Computed values

According to GGA-PBE, B2 HfCo (Pm-3m) (remark: doubtful) has an electronic density of states near the Fermi level (within about 0.2 eV) of 0.837 states/eV per atom, an average v_F of 3.683 10⁵ m/s, a DOS spin polarization near E_F of 3.25 % and a VRH Young's modulus of 162.4 GPa. At the GGA-PBE level, Sn2RuPdLa (I-4m2, no. 119) (+1.6% [001] uniaxial strain, lateral dimensions fixed) shows an electronic density of states near the Fermi level (within about 0.2 eV) of 0.710 states/eV per atom, an energy relative to the unstrained structure of 1.779 meV per atom and a uniaxial stress σ (positive in tension) of 1.987 GPa. According to WC, AlCu (Pm-3m, no. 221) (using the CuIn cell parameters) has an electronic density of states near the Fermi level (within about 0.2 eV) of 0.481 states/eV per atom and an average v_F of 9.602 10⁵ m/s. According to DFT-LDA, Th2BiO2I (P4mm) has an electronic density of states near the Fermi level (within about 0.2 eV) of 0.093 states/eV per atom. At the GGA-PBE level, WVN2 (Imm2, no. 44) (+0.8% [001] uniaxial strain) shows an electronic density of states near the Fermi level (within about 0.2 eV) of 0.534 states/eV per atom, an average v_F of 3.783 10⁵ m/s, an energy relative to the unstrained structure of 1.057 meV per atom and a uniaxial stress σ (positive in tension) of 4.564 GPa. At the optB88-vdW level, TaVAsP (Imm2) shows an electronic density of states near the Fermi level (within about 0.2 eV) of 0.354 states/eV per atom and an average v_F of 2.548 10⁵ m/s. At the RPBE level, a sheet of CrTaSe4 shows an electronic density of states near the Fermi level (within about 0.2 eV) of 0.311 states/eV per atom, a DOS spin polarization near E_F of 6.34 % and a largest local magnetic moment (spin contribution) of 2.919 Bohr magnetons. According to rev-vdW-DF2, SiBiI (P3m1) has an electronic density of states near the Fermi level (within about 0.2 eV) of 0.582 states/eV per atom and an average v_F of 5.468 10⁵ m/s. According to GGA-PBEsol, In2RuLi (Fm-3m, no. 225) has an electronic density of states near the Fermi level (within about 0.2 eV) of 0.492 states/eV per atom and an average v_F of 6.467 10⁵ m/s. At the GGA-PBEsol level, fct PtCo (6 GPa) shows an electronic density of states near the Fermi level (within about 0.2 eV) of 1.080 states/eV per atom, an average v_F of 3.973 10⁵ m/s, a DOS spin polarization near E_F of -59.36 %, a largest local magnetic moment (spin contribution) of 1.787 Bohr magnetons, a Drude ħω_p (rms average over x, y and z) of 7.196 eV and an intraband plasma energy for polarisation parallel to the basal plane of 7.415 eV. As measured, PtCo (P4/mmm) has an ordered moment of 1.7 μB (for Co, on a powder). At the GGA-PBEsol level, ZrPt (Pm-3m) shows an electronic density of states near the Fermi level (within about 0.2 eV) of 0.984 states/eV per atom and an average v_F of 5.715 10⁵ m/s. According to vdW-DF-cx, BiI2 (I4/mmm, no. 139) has an electronic density of states near the Fermi level (within about 0.2 eV) of 0.608 states/eV per atom, an average v_F of 5.387 10⁵ m/s, a Drude ħω_p (rms average over x, y and z) of 3.965 eV, an intraband plasma energy for polarisation parallel to the basal plane of 4.370 eV, an unscreened plasma frequency along c of 2.996 eV and a direction-averaged ρλ of 18.02 10⁻¹⁶ Ω m². According to GGA-PBE, PbBi (P4/mmm) (on the lattice of NaBi) has an electronic density of states near the Fermi level (within about 0.2 eV) of 0.515 states/eV per atom. According to LDA (VWN), TiZr2VSi4 (Pmm2) has an electronic density of states near the Fermi level (within about 0.2 eV) of 0.588 states/eV per atom. According to GGA-PBE, NbZrSi2 (Pmmm, no. 47) (using the ZrHfSi2 cell parameters) has an electronic density of states near the Fermi level (within about 0.2 eV) of 0.633 states/eV per atom and an average v_F of 4.842 10⁵ m/s. At the GFN1-xTB (tight binding) level, SiGe (P63/mmc, no. 194) shows an electronic density of states near the Fermi level (within about 0.2 eV) of 0.469 states/eV per atom, an average v_F of 6.433 10⁵ m/s and a relative energy E_rel (reference: P3m1 structure) of 350.2 meV per atom. According to GGA-PBE, Mo4RuCo (R-3m) has an electronic density of states near the Fermi level (within about 0.2 eV) of 1.404 states/eV per atom. At the optB86b-vdW level, FeCo3 (Pmm2) shows an electronic density of states near the Fermi level (within about 0.2 eV) of 1.144 states/eV per atom, an average v_F of 2.141 10⁵ m/s, a DOS spin polarization near E_F of -65.80 % and a largest local magnetic moment (spin contribution) of 2.447 Bohr magnetons. At the GGA-PBEsol level, NbMo2 (P-3m1) shows an electronic density of states near the Fermi level (within about 0.2 eV) of 0.522 states/eV per atom, an average v_F of 8.088 10⁵ m/s, a G_VRH of 102.6 GPa, a VRH Young's modulus of 270.5 GPa, an elastic constant C11 of 378.4 GPa and an elastic constant C12 of 173.8 GPa. At the SCAN level, Cu2NiCo (P4mm, no. 99) shows an electronic density of states near the Fermi level (within about 0.2 eV) of 0.687 states/eV per atom, a DOS spin polarization near E_F of -54.27 % and a largest local magnetic moment (spin contribution) of 1.901 Bohr magnetons. According to rev-vdW-DF2, CaSiN2 (P-6m2, no. 187) has an electronic density of states near the Fermi level (within about 0.2 eV) of 0.777 states/eV per atom and an average v_F of 3.100 10⁵ m/s. At the AM05 level, AuLi2 (I4/mcm, no. 140) shows an electronic density of states near the Fermi level (within about 0.2 eV) of 0.291 states/eV per atom. At the GGA-PBEsol level, MoNiSi (P-62m, no. 189) (3 GPa) shows an electronic density of states near the Fermi level (within about 0.2 eV) of 1.048 states/eV per atom. According to GGA-PBE, ZrPtP2 (P4/nmm, no. 129) has an electronic density of states near the Fermi level (within about 0.2 eV) of 0.493 states/eV per atom.